r2SCAN+D4 run on tenorite (CuO) (remark: in its own antiferromagnetic order) finished: net magnetization = 0.00 μB per atom
rVV10 run on L12 Pt3Lu finished: net magnetization = 0.00 μB per atom
MS2 run on 9R-BaRuO3 (R-3m) finished: net magnetization = 0.13 μB per atom; vs lab value: BaRuO3 (3C cubic perovskite, Pm-3m): saturation moment per atom = 0.16 μB
LDA run on layered VLiO2 finished: net magnetization = 0.00 μB per atom